How well do first-principles methods describe anhydrite (CaSO4) (Cmcm)?

Poisson's ratio
- lab: 0.27 (anhydrite, isotropic polycrystal average)
- lab: 0.28 (anhydrite, isotropic polycrystalline average)
- lab: 0.273 (295 K, Voigt-Reuss-Hill average of measured elastic constants)
- calculated, GGA-PBEsol: 0.29
- calculated, r²SCAN: 0.29

Highest zone-center phonon (calculated without LO-TO splitting)
- lab: 1160 cm⁻¹ (Raman)
- calculated, GGA-PBEsol: 1126 cm⁻¹
- calculated, r²SCAN: 1152 cm⁻¹
- calculated, MACE-MPA-0 (machine-learned potential): 1074 cm⁻¹

Electronic dielectric constant
- lab: 2.5 (anhydrite, polycrystal, optical frequencies)
- calculated, GGA-PBEsol: 2.743
- calculated, r²SCAN: 2.59
- calculated, HSE: 2.52
- calculated, r2SCAN shifted to the HSE06 gap: 2.63